Computed values

When ScIn3O6 (R3) is calculated with MACE-MPA-0 (machine-learned potential) (remark: without LO-TO splitting), the ω_max(Γ) is 584 cm⁻¹.
We ran PET-OMAD-S (machine-learned potential) on LaYS3 (P3m1) (remark: without LO-TO splitting) and found that its ω_max(Γ) is 276 cm⁻¹.
When cubic perovskite RbCdF3 (at the lattice parameters of CsCdF3) is calculated with PBEsol (remark: without LO-TO splitting), the ω_max(Γ) is 384 cm⁻¹.
When anti-K2NiF4-type Sr4P2O is calculated with PBEsol (remark: without LO-TO splitting), the ω_max(Γ) is 380 cm⁻¹.
We ran PET-OMat-S (machine-learned potential) on Li3Nb2Ir3B (R3m) (remark: without LO-TO splitting) and found that its ω_max(Γ) is 713 cm⁻¹.
We ran PET-MAD-S 1.6 (machine-learned potential) on TaWMoP3 (P3m1) (remark: without LO-TO splitting) and found that its ω_max(Γ) is 422 cm⁻¹.
When BPS4 (I222) (+3.6% (001) biaxial strain, out-of-plane dimension fixed) is calculated with rev-vdW-DF2 (remark: without LO-TO splitting), the ω_max(Γ) is 683 cm⁻¹.
We ran PBEsol on CsRbLi4Br6 (C2/m) (remark: without LO-TO splitting) and found that its ω_max(Γ) is 334 cm⁻¹.
When In3PAs2 (P63mc) is calculated with PET-OMat-S+D3(BJ) (machine-learned potential) (remark: without LO-TO splitting), the ω_max(Γ) is 313 cm⁻¹.
When a sheet of SnO is calculated with PET-OMAD-S (machine-learned potential) (remark: without LO-TO splitting), the ω_max(Γ) is 468 cm⁻¹.
We ran r2SCAN on GaAl5P6 (Pmm2) (remark: without LO-TO splitting) and found that its ω_max(Γ) is 464 cm⁻¹.
When brookite TiO2 ((100) biaxial strain, ε = +1.5%) is calculated with SevenNet-0 (machine-learned potential) (remark: without LO-TO splitting), the ω_max(Γ) is 790 cm⁻¹. As measured, unstrained TiO2 (rutile, P42/mnm) has a highest zone-centre phonon of 826 cm⁻¹ (single crystal, B2g mode).
We ran MACE-MPA-0 (machine-learned potential) on PtCoB2 (Pmn21) (remark: without LO-TO splitting) and found that its ω_max(Γ) is 650 cm⁻¹.
When 2H-SiC (P63mc) (+1.5% biaxial strain in the (0001) plane) is calculated with PBEsol (remark: without LO-TO splitting), the ω_max(Γ) is 815 cm⁻¹. Experiment gives unstrained SiC (3C (zinc blende), F-43m) a highest zone-centre phonon of 797.5 cm⁻¹ (292 K, FTIR reflectance).
When cubic LaAlO3 (Pm-3m) (+2% biaxial strain in the (001) plane, other dimensions held) is calculated with optB86b-vdW (remark: without LO-TO splitting), the ω_max(Γ) is 661 cm⁻¹.
When C14 TaMn2 is calculated with CHGNet 0.3.0 (machine-learned potential) (remark: without LO-TO splitting), the ω_max(Γ) is 203 cm⁻¹.